Calculated properties

With r²SCAN, we obtain for LiMg7 [P-6m2] (+1% equibiaxial strain in (0001)) an average DOS within approximately ±0.2 eV of the Fermi level of 0.342 states/eV per atom, an E(ε) − E(0) of 1.277 meV/atom and a ⟨σ_∥⟩ (tension positive) of 0.910 GPa.
With revPBE, we obtain for B2S2Te [I4_1md] (uniaxially strained by -2.4% along [110]) a computed electronic band gap of 1.69 eV.
Calculations on zinc-blende gallium nitride (uniaxially strained by +0.8% along [001]) with GGA-PBE yield a wavenumber of the lowest-lying optical phonon at the Brillouin zone centre (negative if imaginary) of 510.3 1/cm.
With GGA-PBE, we obtain for fluorite cadmium fluoride [Fm-3m] a wavenumber of the lowest-lying optical phonon at the Brillouin zone centre (negative if imaginary) of 194.7 1/cm.
With PBE+D3(BJ), we obtain for Bi2S3 (bismuth sulfide) [R-3m] an E_f of -0.47 eV per atom. In experiments on Bi2S3 (bismuthinite, Pnma), the formation enthalpy is -143.1 kJ/mol.
With GW (G0W0@PBEsol), we obtain for GaInN2 [R-3m] a computed electronic band gap of 1.19 eV. Experiment gives In0.5Ga0.5N (alloy, wurtzite, P63mc) a band gap of 1.75 eV (film, 295 K, optical absorption).
With MACE-MPA-0 (machine-learned potential), we obtain for NbMo [Pm-3m] an atomic volume of 16.9 Å³ per atom.
Calculations on Ga3AlP4 [P3m1] (uniaxially strained by +2% along [0001]) with HSE06@PBE yield a computed electronic band gap of 2.07 eV.
With GGA-PBEsol, we obtain for SnSiO4 [Cmmm] (+0.5% equibiaxial strain in (010)) a maximum first-shell bond length around tin of 2.077 Å.
With rev-vdW-DF2, we obtain for Sn3Si3C4Ge2 [P3m1] an atomic volume of 16.8 Å³ per atom.
Calculations on Ge2Si5C [Pmm2] with GGA-PBEsol yield a maximum first-shell bond length around silicon of 2.419 Å.
Calculations on AlGaBi2 [P4/mmm] with GGA-PBEsol yield a wavenumber of the lowest-lying optical phonon at the Brillouin zone centre (negative if imaginary) of -43.24 1/cm.
Calculations on Co3FeSi4 [R3] with DFT-LDA yield an average DOS within approximately ±0.2 eV of the Fermi level of 0.759 states/eV per atom and a largest atomic spin magnetic moment of 0.000 μB.
With GGA-PBEsol, we obtain for Al4AsP3 [P-43m] a hole effective mass (harmonic mean over directions) of 0.309 m0.
Calculations on Sr3GaNbO7 [I4mm] with PBE+rVV10L (remark: doubtful: it includes the strain energy of another functional's geometry) yield an E_f of -2.70 eV per atom.
With HSE, we obtain for In2Al5As7 [I-4m2] a computed electronic band gap of 1.95 eV.
With HSE06@PBE, we obtain for Cs2TaNbO6 [Pmm2] (-3.6% equibiaxial strain in (001)) a computed lowest direct band-gap energy E_dir of 4.047 eV.
Calculations on Se [Pm-3m] with DFT-LDA yield an atomic volume of 21.2 Å³ per atom. When Se (P21/c) is measured, the volume is 30.28 Å³/atom (diffraction).
With DFT-LDA, we obtain for TiSn3S4Te4 [C2/m] an average DOS within approximately ±0.4 eV of the Fermi level of 0.444 states/eV per atom.
With r²SCAN, we obtain for HfSiO4 (hafnium silicate) [I4_1md] (at 20 GPa) a relative volume change of -6.840 %.
With GGA-PBEsol, we obtain for Tl2CdGeTe4 [I-42m] (-1% uniaxial strain along [001]) an E(ε) − E(0) of 0.478 meV/atom and a σ (uniaxial, tension positive) of -0.468 GPa.
Calculations on BaCdF4 [R-3m] with GGA-PBE (remark: without LO-TO splitting) yield an ω_max(Γ) of 320 1/cm.
With GGA-PBE, we obtain for Mn2NiPd [Pmmm] (lattice parameters set to Mn2PtPd values) a magnetic moment per atom of 0.00 Bohr magnetons per atom.
Calculations on BaCaGa4O8 [Imm2] (+2% biaxial strain in the (001) plane, other dimensions held) with PET-OMAD-S (machine-learned potential) yield an E(ε) − E(0) of 6.525 meV/atom and a ⟨σ_∥⟩ (tension positive) of 3.544 GPa.